{"formula": "MgCdHgS3", "sg": "#8", "case": "In_Hg defect (site 2 of 2), on 1 of 4 sublattice sites", "xc": "r2SCAN", "a [Å]": 21.43, "b [Å]": 4.170, "cell length c [Å]": 6.721, "average of the 4 shortest interatomic distances from the doping site [Å]": 2.538, "change in average atomic volume [%]": 1.413}
{"formula": "TlCr5S8", "sg": "C2/m", "xc": "r2SCAN", "remark": "not the ground state", "a [Å]": 18.00, "b [Å]": 3.484, "cell length c [Å]": 8.725, "lab value": "a = 17.767, b = 3.431, c = 8.594 Å (on the paper's own axes)"}
{"formula": "NbRuNiAl", "sg": "#216", "case": "Au_Ru defect, on 1 of 8 sublattice sites", "xc": "r2SCAN", "a [Å]": 6.104, "average of the 8 shortest interatomic distances from the doping site [Å]": 2.687, "change in average atomic volume [%]": 1.214}
{"formula": "Ba2CoZnN", "sg": "#123", "case": "Ir_Co defect, on 1 of 6 sublattice sites", "xc": "r2SCAN", "a [Å]": 5.800, "cell length c [Å]": 3.563, "average of the 2 shortest interatomic distances from the doping site [Å]": 1.907, "change in average atomic volume [%]": 1.294}